First-principles data

Crystal; Space group; Case; Method; Remark; Result; experiment
Co3PdB2; Fmm2; +3% uniaxial strain along [001]; r2SCAN; -; "DOS within ~0.2 eV of EF 0.703 states/eV per atom; spin polarization near the Fermi level -70.20 %; maximum local spin moment 1.498 μ_B"; -
Bi2O2Te; I4/mmm; -; revTPSS; -; DOS within ~0.2 eV of EF 0.047 states/eV per atom; -
Hg2O; Pn-3m; -; r2SCAN; doubtful; DOS within ~0.2 eV of EF 0.263 states/eV per atom; -
Nb2Si3C5; R3m; +2% uniaxial strain along [0001]; revTPSS; -; DOS within ~0.2 eV of EF 0.395 states/eV per atom; -
Ti3Nb2N5; R-3m; -; LDA; -; DOS within ~0.2 eV of EF 0.411 states/eV per atom; -
Ni2Al; P-3m1; -; AM05; -; DOS within ~0.2 eV of EF 0.575 states/eV per atom; -
CsCl-type FeAl; -; +1.6% biaxial strain in the (001) plane, other dimensions held; LDA; -; "DOS within ~0.2 eV of EF 1.058 states/eV per atom; avg. Fermi velocity vF 3.174 10⁵ m/s; spin polarization near the Fermi level -75.20 %; maximum local spin moment 0.771 μ_B; energy relative to the unstrained structure 8.134 meV atom⁻¹; mean biaxial stress (tension positive) 6.740 GPa"; unstrained FeAl (Pm-3m): ordered moment = 0 μB (for Fe)
SrTiPt2Ga2; Imm2; at 2 GPa; LDA; -; DOS within ~0.2 eV of EF 0.699 states/eV per atom; -
fcc Ni; -; -; PBE; -; "DOS within ~0.2 eV of EF 1.532 states/eV per atom; avg. Fermi velocity vF 3.041 10⁵ m/s; spin polarization near the Fermi level -78.72 %; maximum local spin moment 0.664 μ_B; second-order elastic constant C12 173.2 GPa"; ordered moment = 0.6 μB (fcc, for Ni, 0 K, neutron diffraction), C12 = 154.9 GPa (single crystal, 300 K)
SrFePt; Imma; +1.2% uniaxial strain along [100]; PBE; -; "DOS within ~0.2 eV of EF 0.724 states/eV per atom; spin polarization near the Fermi level -58.48 %; maximum local spin moment 2.828 μ_B"; -
W3Mo; R-3m; -; PBE; -; "DOS within ~0.2 eV of EF 0.496 states/eV per atom; avg. Fermi velocity vF 7.542 10⁵ m/s"; -
Ni3Al2; P4/mmm; +1.5% biaxial strain in the (001) plane; PBEsol; -; "DOS within ~0.2 eV of EF 0.710 states/eV per atom; spin polarization near the Fermi level -8.00 %; energy relative to the unstrained structure 3.111 meV atom⁻¹; mean biaxial stress (tension positive) 2.779 GPa"; -